| crystal | symmetry | system | functional | theoretical bandgap energy [eV] | experiment |
|---|---|---|---|---|---|
| rocksalt LiBr | Fm-3m | - | rVV10 | 4.74 | band gap = 7.6 eV (NaCl structure) |
| CuFeSe2 | P-42m | using the r²SCAN-relaxed structure | LC-ωPBE | 5.74 | - |
| chalcopyrite CdSiP2 | - | using the r²SCAN-relaxed structure | HSE06 hybrid DFT | 2.01 | band gap = 2.21 eV (chalcopyrite) |
| Mg2Pb | Fm-3m | - | optB86b-vdW | 0.00 | - |
| IrS2 | Pnma | using the r²SCAN-relaxed structure | G0W0 from PBE | 0.98 | optical gap = 0.9 eV (orthorhombic, polycrystal, p-type) |
| pyrite-type MnSe2 | - | - | BLYP | 0.25 | - |
| orthorhombic Ba2SiO4 | - | using the r²SCAN-relaxed structure | PBE0 | 7.17 | - |
| BaPd(IO3)4 | P1 | using the r²SCAN-relaxed structure | an optimally tuned hybrid with spin-orbit coupling | 4.68 | band gap = 1.97 eV (UV-vis diffuse reflectance) |
| K3CdB5O10 | P2_1/c | - | BEEF-vdW | 3.72 | - |
| ZnCr2O4 | Fd-3m | - | LAK | 3.01 | - |
| LaNiO2 | P4/mmm | - | r2SCAN+U | 0.00 | - |
| orthorhombic ZnSb | Pbca | on the r2SCAN structure | G0W0 from r2SCAN | 0.62 | band gap = 0.5 eV (298 K) |